{"formula": "ordered Ta0.5Nb0.5N", "sg": "Fdd2", "xc": "PET-OMat-S (machine-learned potential)", "atomic volume [Å³/atom]": 11}
{"formula": "L21 Rh2CuSn", "case": "+1.2% (001) biaxial strain", "observed": "unstrained Rh2CuSn (Fm-3m): volume = 14.51 Å³/atom (diffraction)", "xc": "DFT-LDA", "atomic volume [Å³/atom]": 14}
{"formula": "BaPd2CSe", "sg": "P4mm", "case": "-1% (100) biaxial strain", "xc": "PET-MAD-S 1.6 (machine-learned potential)", "atomic volume [Å³/atom]": 20}
{"formula": "TiMo6Al", "sg": "Pm-3", "case": "-3% [111] uniaxial strain", "xc": "DFT (PBE)", "atomic volume [Å³/atom]": 16}